Calculated properties

hybrid DFT (HSE06) run on Cu2Ge2STe3 (space group R3m) (remark: doubtful) finished: DOS within ~0.2 eV of EF = 0.452 states/eV per atom
LAK run on Fe3Ni2Pt (space group P3m1) finished: DOS within ~0.2 eV of EF = 0.838 states/eV per atom, spin polarization ratio near the Fermi energy = -68.17 %, maximum local spin moment = 3.090 μB
rev-vdW-DF2 run on D022 TiAl3 (space group I4/mmm) finished: DOS within ~0.2 eV of EF = 0.441 states/eV per atom, mean Fermi speed = 4.627 10⁵ m/s
rMS-RPBEl run on MgPd5 (space group Cmmm), +2.4% biaxial strain in the (001) plane, other dimensions held finished: DOS within ~0.2 eV of EF = 1.060 states/eV per atom, E(ε) − E(0) = 16.66 meV/atom, mean in-plane stress (negative in compression) = 6.884 GPa
hybrid DFT (HSE06) run on Ca2HgNP (space group P4/mmm) finished: DOS within ~0.2 eV of EF = 0.077 states/eV per atom, arithmetic mean of the Voigt and Reuss shear moduli = 46.81 GPa, VRH-averaged elastic modulus E = 115.9 GPa, C11 = 138.0 GPa, C12 = 29.45 GPa, C13 = 43.61 GPa
HISS run on CN3Nb2V2 (space group Pm) (remark: doubtful: the run may have ended in a false, metastable or unconverged electronic or spin state) finished: DOS within ~0.2 eV of EF = 0.220 states/eV per atom
r2SCAN+D3(BJ) run on Mg2Pt3W (space group P4/mmm) finished: DOS within ~0.2 eV of EF = 0.357 states/eV per atom
DFT (LDA) run on A15 SnV3, +0.5% biaxial strain in the (001) plane finished: DOS within ~0.2 eV of EF = 1.525 states/eV per atom, E(ε) − E(0) = -0.918 meV/atom, mean in-plane stress (negative in compression) = -0.249 GPa
DFT (r2SCAN) run on InRuSc2 (space group P4/mmm) finished: DOS within ~0.2 eV of EF = 0.316 states/eV per atom, mean Fermi speed = 6.280 10⁵ m/s, polarization-averaged intraband plasma energy = 4.342 eV, intraband plasma energy for polarisation parallel to the basal plane = 3.763 eV, ħω_p,c = 5.315 eV, ρ × λ (directional average) = 17.88 10⁻¹⁶ Ω m²
optB88-vdW run on AuBr3IKRb (space group Pm) finished: DOS within ~0.2 eV of EF = 0.379 states/eV per atom
DFT-PBEsol run on NbP2Ti (space group P-3m1), on the lattice of TiWP2 finished: DOS within ~0.2 eV of EF = 0.640 states/eV per atom, mean Fermi speed = 3.441 10⁵ m/s, polarization-averaged intraband plasma energy = 4.270 eV, intraband plasma energy for polarisation parallel to the basal plane = 4.207 eV, ħω_p,c = 4.393 eV, basal-plane ρλ = 12.23 10⁻¹⁶ Ω m²
DFT-PBEsol run on CoNi4Pd (space group P3m1) finished: DOS within ~0.2 eV of EF = 1.399 states/eV per atom, spin polarization ratio near the Fermi energy = -74.37 %, arithmetic mean of the Voigt and Reuss shear moduli = 100.4 GPa, VRH-averaged elastic modulus E = 261.9 GPa, C11 = 388.6 GPa, C12 = 155.9 GPa
r2SCAN+SOC run on BaCu2NSi2 (space group I4/mmm) finished: DOS within ~0.2 eV of EF = 0.294 states/eV per atom
vdW-DF-cx run on CoPTi2 (space group Amm2) finished: DOS within ~0.2 eV of EF = 1.180 states/eV per atom, mean Fermi speed = 1.945 10⁵ m/s
hybrid DFT (HSE06) run on CGe7 (space group Cm), on the lattice of Si7C finished: DOS within ~0.2 eV of EF = 0.064 states/eV per atom
hybrid DFT (HSE06) run on AlAuSr2 (space group R3m) finished: DOS within ~0.2 eV of EF = 0.648 states/eV per atom, mean Fermi speed = 4.649 10⁵ m/s
DFT (r2SCAN) run on Nb3AlC2N2 (space group P3m1) finished: DOS within ~0.2 eV of EF = 0.481 states/eV per atom
PBEsol+SOC run on IrTa (space group Cmmm), on the lattice of VIr finished: DOS within ~0.2 eV of EF = 0.625 states/eV per atom
OFR2 run on Ge2PtRhTi2 (space group P-6m2) finished: DOS within ~0.2 eV of EF = 0.628 states/eV per atom
AM05 run on MgZr3 (space group Pm-3m) finished: DOS within ~0.2 eV of EF = 1.131 states/eV per atom
DFT (r2SCAN) run on Ru3TaW (space group Cmcm) finished: DOS within ~0.2 eV of EF = 0.640 states/eV per atom
MS-B86bl run on LaNb2Ru3 (space group P4/mmm) finished: DOS within ~0.2 eV of EF = 0.650 states/eV per atom
BEEF-vdW run on AgLiNb2Pd2 (space group Amm2) finished: DOS within ~0.2 eV of EF = 0.831 states/eV per atom
DFT-PBEsol run on Fe3Ge (space group Pm-3m), -3% uniaxial strain along [111], other dimensions held finished: DOS within ~0.2 eV of EF = 0.820 states/eV per atom, mean Fermi speed = 2.215 10⁵ m/s, spin polarization ratio near the Fermi energy = -56.39 %, maximum local spin moment = 2.098 μB, tension-positive uniaxial stress = -12.20 GPa [experiment: unstrained Fe3Ge (Pm-3m): ordered moment 2.2 μB (for Fe, magnetization and Mossbauer spectroscopy)]
MGGAC run on IrSn2 (space group P4_2/mnm) finished: DOS within ~0.2 eV of EF = 0.278 states/eV per atom
WC run on Ni5Zr (space group Cmmm) finished: DOS within ~0.2 eV of EF = 1.017 states/eV per atom
v2-sregTM run on BiCuGeTe (space group R3m) finished: DOS within ~0.2 eV of EF = 0.175 states/eV per atom, mean Fermi speed = 5.167 10⁵ m/s
DFT (LDA) run on CrIr3Mn3V (space group P-6m2) finished: DOS within ~0.2 eV of EF = 1.326 states/eV per atom
DFT (r2SCAN) run on PPdSr (space group P-6m2) finished: DOS within ~0.2 eV of EF = 0.394 states/eV per atom, mean Fermi speed = 6.839 10⁵ m/s
DFT (LDA) run on Hf2Mo (space group Cmcm), +2% uniaxial strain along [010] finished: DOS within ~0.2 eV of EF = 1.180 states/eV per atom
DFT (LDA) run on RuTa (space group Pnma) finished: DOS within ~0.2 eV of EF = 0.824 states/eV per atom
DFT-PBEsol run on PdSn2 (space group Fm-3m), +3% uniaxial strain along [001], other dimensions held finished: DOS within ~0.2 eV of EF = 0.400 states/eV per atom, mean Fermi speed = 9.433 10⁵ m/s, E(ε) − E(0) = 6.745 meV/atom, tension-positive uniaxial stress = 3.187 GPa